ordered Mn₂FeSi₂.₅Ge₀.₅ [Imm2, No. 44] | r²SCAN | mean atomic volume: 13.8 Å^3/atom
AlB₂N₃ [Cm, No. 8], (001) in-plane biaxial strain of +2% | rev-vdW-DF2 | mean atomic volume: 9.0 Å^3/atom
ZnGa₂SiAsP₃ [Cm, No. 8] | r2SCAN+D4 | mean atomic volume: 19.9 Å^3/atom
In₂Al₃GaAs₄P₂ [Cm, No. 8] | PET-OMat-S+D3(BJ) (machine-learned potential) | mean atomic volume: 23.7 Å^3/atom
B-type scandium oxide | PET-OMAD-S (machine-learned potential) | mean atomic volume: 10.9 Å^3/atom; vs experiment: Sc2O3 (Ia-3): volume = 11.96 Å³/atom (diffraction)
ordered SnSe₀.₈Te₀.₂ [Immm, No. 71] | r²SCAN | mean atomic volume: 28.2 Å^3/atom
AuSnBi [F-43m, No. 216] | r²SCAN | mean atomic volume: 27.2 Å^3/atom
Sr₂YAgSe₄ [P2/m, No. 10], pressurized to 8 GPa | PET-OMAD-S (machine-learned potential) | mean atomic volume: 23.4 Å^3/atom